## tetragonal U3Si, +0.8% biaxial strain in the (100) plane
r²SCAN results
unit cell dimension c: 8.603 Å
density: 16.10 g/cc
mean nearest-neighbour (NN) spacing: 2.867 Å
min. U–1NN distance: 2.835 Å
distance from uranium to the furthest atom in its first coordination sphere: 3.202 Å
out-of-plane strain normal to (100): -0.451 %
measured: unstrained U3Si (tI16, I4/mcm): a = 6.029, c = 8.696 Å; unstrained U3Si (D0c type, I4/mcm): density 15.3 g/cm³

## AlB2 (space group P6/mmm), +3% uniaxial strain along [11-20]
r²SCAN results
remark: doubtful: the k-mesh, or the interpolation on it, may be too coarse
unit cell dimension c: 3.271 Å
min. Al–1NN distance: 2.372 Å
mean lateral strain ε_lat: -0.178 %
measured: unstrained AlB2 (AlB2 type, P6/mmm): a = 3.01, c = 3.26 Å

## RuTi2Si2 (space group P4/mbm), -1.6% uniaxial strain along [100]
r²SCAN results
unit cell dimension c: 3.857 Å
density: 5.807 g/cc
mean nearest-neighbour (NN) spacing: 2.446 Å
min. Ti–1NN distance: 2.561 Å
distance from titanium to the furthest atom in its first coordination sphere: 3.228 Å
mean lateral strain ε_lat: 0.585 %

## EuLi2GeS4 (space group I-42m), +1.5% biaxial strain in the (100) plane
GGA-PBEsol results
unit cell dimension c: 7.560 Å
density: 3.805 g/cc
mean nearest-neighbour (NN) spacing: 2.376 Å
min. S–1NN distance: 2.229 Å
distance from sulfur to the furthest atom in its first coordination sphere: 2.448 Å
out-of-plane strain normal to (100): -0.901 %
measured: unstrained EuLi2GeS4 (tetragonal, I-42m): density 3.694 g/cm³ (173 K, calculated from X-ray cell); unstrained EuLi2GeS4 (I-42m): a = 6.545, c = 7.696 Å